Calculated properties

KHSiO3 (space group Cmce) by r2SCAN -> computed band gap Eg 5.5 eV
monoclinic ferric phosphate by r2SCAN+U -> computed band gap Eg 3.0 eV
Ba₂MoF₈ (space group C2/m, No. 12) by r2SCAN+U -> computed band gap Eg 1.9 eV
zirconium trichloride (ZrCl₃) (space group P6₃/mcm, No. 193) by r2SCAN+rVV10 -> computed band gap Eg 0.0 eV
Y₃RuO₆ (space group R3̄, No. 148) by r2SCAN -> computed band gap Eg 0.7 eV
CH₈BeF₄LiNO (space group P2₁/c, No. 14) by r2SCAN+rVV10 -> computed band gap Eg 6.6 eV
U(BH₄)₄ (space group Cmcm, No. 63) by r2SCAN+rVV10 -> computed band gap Eg 1.0 eV
AgPtAsS2 (space group Cmc21) by r2SCAN -> computed band gap Eg 0.2 eV
ZnPtTeO6 (space group P-31c) by r2SCAN -> computed band gap Eg 2.1 eV
magnesium cyanamide (MgCN₂) (space group P6₃/mmc, No. 194) by r2SCAN -> computed band gap Eg 4.2 eV
tetragonal calcium titanium oxide (space group I4/mcm, No. 140) by r2SCAN -> computed band gap Eg 2.7 eV; vs lab value: CaTiO3 (perovskite, Pnma): band gap = 3.56 eV
SrGaH₅ (space group Pnma, No. 62) by r2SCAN -> computed band gap Eg 3.9 eV
Sr2SmCu2NbO8 (space group I4/mcm) by r2SCAN (remark: 4f levels left out) -> computed band gap Eg 0.6 eV
PdHfF6 (space group Fm-3m) by r2SCAN -> computed band gap Eg 2.8 eV
Na3Sr3GaAs4 (space group P63mc) by r2SCAN+rVV10 -> computed band gap Eg 0.8 eV
Sr₂Fe₂OSe₂F₂ (space group I4/mmm, No. 139) by r2SCAN -> computed band gap Eg 0.6 eV
Ga2SeS2 (space group I41md) by r2SCAN+rVV10 -> computed band gap Eg 2.9 eV
CaNiOTe (space group P2₁/m, No. 11) by r2SCAN -> computed band gap Eg 0.4 eV
molybdenum trichloride (MoCl₃) (space group P3̄1c, No. 163) by r2SCAN+U+rVV10 -> computed band gap Eg 3.8 eV
SrLa₂PtO₅ (space group P4/mbm, No. 127) by r2SCAN -> computed band gap Eg 2.9 eV
PZT 50/50 (Pb₂ZrTiO₆) (space group P4mm, No. 99) by r2SCAN -> computed band gap Eg 2.8 eV
HfSnO₄ (space group Cmmm, No. 65) by r2SCAN -> computed band gap Eg 3.0 eV
AgIn(SeO₄)₂ (space group C2/m, No. 12) by r2SCAN -> computed band gap Eg 1.5 eV
MgGeTeO₆ (space group P3̄1c, No. 163) by r2SCAN -> computed band gap Eg 3.5 eV
chalcopyrite BeSnAs₂ by r2SCAN -> computed band gap Eg 1.0 eV
Cr₂UO₆ (space group P3̄1m, No. 162) by r2SCAN+U -> computed band gap Eg 1.5 eV
TiRu₃O₈ (space group Immm, No. 71) by r2SCAN -> computed band gap Eg 0.0 eV
PbV2O6 (space group C2/m) by r2SCAN+rVV10 -> computed band gap Eg 2.4 eV; vs lab value: PbV2O6 (Pnma): band gap = 2.6 eV
CsTi₂Cl₇ (space group P2/c, No. 13) by r2SCAN+U+rVV10 -> computed band gap Eg 1.9 eV
CsMnHP3O10 (space group C2) by r2SCAN+U -> computed band gap Eg 1.2 eV
Zn₂(AsO₄)(OH) (space group P1̄, No. 2) by r2SCAN -> computed band gap Eg 3.1 eV
TiTaN (space group P3m1, No. 156) by r2SCAN -> computed band gap Eg 0.0 eV